When the (11-20) surface of hexagonal PtLa₂Se [P6₃/mmc] (6.2 Å film) is calculated with GGA-PBEsol (remark: doubtful: the gap is so narrow that the bands may be crossed or inverted), the calculated minimum direct energy gap is 0.129 eV. When the (010) surface of orthorhombic Bi₂CaO₄ [Fdd2] (8.9 Å film) is calculated with HSE06, the calculated minimum direct energy gap is 3.386 eV. When Sb2S1.5Se1.5 (alloy, Pnma) is measured, the band gap is 1.33 eV (nanostructure, optical absorption). We ran HSE06@PBE on an atomically thin sheet of orthorhombic ordered Sb₂S₁.₅Se₁.₅ [Pmc2₁] (1 layer) and found that its calculated minimum direct energy gap is 1.876 eV. We ran HISS on a sheet of HfTiSnS6 [Cm] (1 layer) and found that its calculated minimum direct energy gap is 2.220 eV and its harmonic mean of the directional hole effective masses is 0.368 mₑ. We ran HISS on the (110) surface of orthorhombic LiSb₃O₄Cl₂ [Amm2] (3.7 Å film) and found that its calculated minimum direct energy gap is 4.413 eV. We ran TASK on the (010) surface of YMoN3 [P21/m] (5.4 Å film) and found that its calculated minimum direct energy gap is 1.748 eV. When monoclinic ordered AgTe₀.₅S₁.₅ [Cc] is calculated with HSE06, the calculated minimum direct energy gap is 2.466 eV. We ran HSE06 on the (110) surface of orthorhombic In₂AgSbTe₂ [Cmc2₁] (13.7 Å film) and found that its calculated minimum direct energy gap is 0.958 eV. Experiment gives Si (Fd-3m) a smallest direct gap of 3.29 eV (at 300 K, by electroreflectance, on a single crystal). When the (010) surface of monoclinic silicon (Si) [P2₁/m] (9.6 Å film, hydrogen-capped) is calculated with HSE06, the calculated minimum direct energy gap is 2.372 eV and the E_surf with the bulk solid and H₂ molecules as reference states is 0.064 J/m^2. When tetragonal ordered Rb₀.₈K₀.₂F [I4/mmm] is calculated with HISS+SOC, the calculated minimum direct energy gap is 8.661 eV. We ran GGA-PBEsol on the (010) surface of orthorhombic PdK₂F₃Br [Amm2] (19.8 Å film) and found that its calculated minimum direct energy gap is 0.898 eV. We ran HISS on the (10-11) surface of trigonal Be₂MgN₂ [P-3m1] (9.1 Å film) and found that its calculated minimum direct energy gap is 4.161 eV. We ran HISS+SOC on the (010) surface of monoclinic ordered In₀.₄Ga₀.₆P₀.₄Sb₀.₆ [Cm] (8.5 Å film) and found that its calculated minimum direct energy gap is 1.802 eV. We ran mBEEF on monoclinic Y₂MgF₈ [C2/m] and found that its calculated minimum direct energy gap is 8.429 eV. We ran HSE06+D3 on a sheet of HfZr2S6 [P-31m] (1 layer) and found that its calculated minimum direct energy gap is 2.566 eV. We ran HISS on the (100) surface of monoclinic SnSrS₂ [P2₁/m] (8.4 Å film) and found that its calculated minimum direct energy gap is 2.189 eV.